compound, symmetry, case, method, result, experiment
NaZnSb, P4/nmm, -, PBEsol, ξ_clean 234 nm; λ⟨ω²⟩ 32 meV²; superconducting gap anisotropy on the Fermi surface 119 %; intrinsic London penetration depth 160 nm; logarithmically averaged phonon energy ħω_log 2.2 meV, -
Sb2SeCl, R-3m, -, r2SCAN+rVV10, mass density 4.96 g/cm³; energy relative to the most stable decomposition products 59 meV atom⁻¹; cohesive energy per atom 2.84 eV per atom; density of states at the Fermi energy 0.04 per eV per atom, -
tetragonal CuPtZr₄, I422, -, isotropic Eliashberg theory in PBEsol, superconducting transition temperature from isotropic Eliashberg theory 2.0 K, -
orthorhombic VLiAs, Pnma, -, r2SCAN, mass density 4.98 g/cm³; cohesive energy per atom 3.61 eV per atom; density of states at the Fermi energy 0.108 per eV per atom, -
tetragonal In₂BaSe, P4/mmm, -, r2SCAN+rVV10, "photon-energy span of the hyperbolic band 1.23 eV; chroma C* 6; L* colour parameter 84; a* (+ red, − green) 1; CIE b* 6; smallest principal plasma frequency ħω_p 0.38 eV", -
monoclinic Cd₂Sr₅Se₇, C2/m, temperature: 300, "Boltzmann equation in PET-MAD, on a structure that the potential relaxed and DFT didn't", "direction-averaged lattice thermal conductivity at 300 K from the phonon BTE with a machine-learning interatomic potential 1.18 W/mK; phonon thermal conductivity in the direction of highest conductivity at 300 K from Boltzmann transport calculations with an ML potential 1.36 W/mK; lattice contribution to the thermal conductivity at 300 K, minimized over direction (Boltzmann equation, ML interatomic potential) 1.00 W/mK; κph anisotropy ratio (max/min, 300 K, MLFF + BTE) 1.36; isotropic average of κl at 300 K in the absence of isotopic disorder (MLFF-based Boltzmann transport calculation) 1.19 W/mK; mean ratio of phonon linewidth to phonon frequency at 300 K from the Boltzmann equation with MLIP force constants 4.7 %", -
tetragonal BaHF, P4/nmm, compare: mixture, LDA against the same mixture, E(compound) − E(competing-phase mixture) in DFT-LDA 53 meV atom⁻¹, -
BaPb2S3, C2/m, -, r2SCAN+rVV10, formation energy per atom -1.25 eV per atom, -
monoclinic Tl₂RbBS₃, P2₁/m, -, r2SCAN+rVV10, energy relative to the most stable decomposition products -7 meV atom⁻¹, -
monoclinic Cu₄NaKS₄, P2/m, -, rev-vdW-DF2, mean atomic volume 20.2 Å^3/atom, -
monoclinic BiOI, C2/m, -, HSE06, calculated smallest valence-to-conduction band separation at the same k-point 2.34 eV, "BiOI (P4/nmm): smallest direct gap 1.94 eV (298 K, optical absorption)"
orthorhombic GeSe, Cmcm, -, r2SCAN+rVV10, total magnetic moment per atom 0.00 μB/atom, -
CaCu5-type Cu₅La, -, -, isotropic Eliashberg theory in PBEsol, superconducting transition temperature from isotropic Eliashberg theory 0.4 K, -
tetragonal Sn₂Ac₂RaGeO₁₀, P4/mmm, -, HSE06, formation energy per atom -2.40 eV per atom, -
orthorhombic Sn₃SeS₂, Pnma, -, r2SCAN, total magnetic moment per atom 0.00 μB/atom, -
Cu3Te2S, Amm2, -, PBEsol, mass density 6.35 g/cm³; density of states at the Fermi energy 0.31 per eV per atom, -
Y2(SO4)3, Pbcn, -, r2SCAN, static εr 6.2, -
cubic PbTh₃C, Pm3̄m, "wavelength: 450, thickness: 10", "PBEsol, for the best-conducting or the mean polarisation", lowest plasmon energy ħω_p (highest-conductivity or averaged polarization) 8.30 eV, -
rhombohedral As₂Te₂Se, R3̄m, -, r2SCAN, optical permittivity ε_opt 32.90, -
rhombohedral NaBr₃, R3̄m, -, r2SCAN, calculated band gap 1.82 eV, -
monoclinic HgCl·H₂O, C2, -, r2SCAN+D4, total magnetic moment per atom 0.00 μB/atom, -
cubic CdRbSb, P2₁3, -, r2SCAN, slope of wavenumber versus pressure for the highest mode at the Brillouin zone centre 11.03 cm⁻¹ per GPa; mode Grüneisen parameter of the highest-frequency zone-center phonon 1.65; pressure-induced shift rate of the highest-frequency Raman peak 11.03 cm⁻¹ per GPa; lowest Grüneisen coefficient of Brillouin-zone-centre vibrations with frequencies exceeding 50 cm⁻¹ -0.45; bulk modulus B under hydrostatic conditions 22 GPa; maximum zone-center phonon frequency without the nonanalytic correction 148 cm⁻¹, -
orthorhombic K₂Se₂, Cmce, -, r2SCAN+rVV10, mean atomic volume 32.8 Å^3/atom, -
orthorhombic NiCaSi₂, Cmcm, -, "r2SCAN, from the optical spectrum", plasma frequency of the conduction electrons 5.04 eV, -
rhombohedral SnNaP, R3m, -, HSE06+D3, calculated band gap 0.97 eV, "SnNaP (P63mc): optical gap 0.95 eV (from a Tauc plot for an indirect gap, at an unstated temperature, by diffuse reflectance)"
rhombohedral Nb₂CSb₂, R3̄m, -, "r2SCAN, from the optical spectrum", plasma frequency of the conduction electrons 4.97 eV, -
orthorhombic CuAg₂PSe₄, Pmn2₁, -, HSE06, calculated smallest valence-to-conduction band separation at the same k-point 1.34 eV, -
orthorhombic AuTlO₂, Cmcm, -, vdW-DF-cx, total magnetic moment per atom 0.00 μB/atom, -
orthorhombic ZnLa₂, Pnma, -, r2SCAN, mass density 6.45 g/cm³; cohesive energy per atom 3.35 eV per atom; density of states at the Fermi energy 0.645 per eV per atom, -
trigonal PtIr₂, P3̄m1, -, time-dependent r2SCAN, main peak position of the TDDFT energy-loss function 34.1 eV, -
RbBrF2, R-3m, -, r2SCAN+rVV10, mass density 3.24 g/cm³; energy relative to the most stable decomposition products -8 meV atom⁻¹; cohesive energy per atom 2.91 eV per atom, -
tetragonal In₅Ti₂, P4/mbm, -, r2SCAN, formation energy per atom -0.25 eV per atom, -